With PBEsol+DMFT, we obtain for FeB4 (Pnnm) (-3% biaxial strain in the (001) plane) a largest lasting moment of a d shell in the paramagnet of 0.130 μB, a largest instantaneous moment of a d shell of 1.573 μB and a mass enhancement of the quasiparticles of 1.135. As measured, Ba2ZnO3 (C2/c) has a volume of 17.36 Å³/atom (diffraction). Calculations on Ba$_2$ZnO$_3$ (Immm, #71) with PBEsol+D3(BJ) yield a volume of 16.8 Å³/atom. Calculations on NaAgMnH$_6$ (F$\bar{4}$3m, #216) with PBEsol yield a computed band gap of 0.34 eV. With HSE12s, we obtain for MgV$_2$O$_4$ (Cmcm, #63) (spin polarisation off) (remark: doubtful) a computed band gap of 0.96 eV.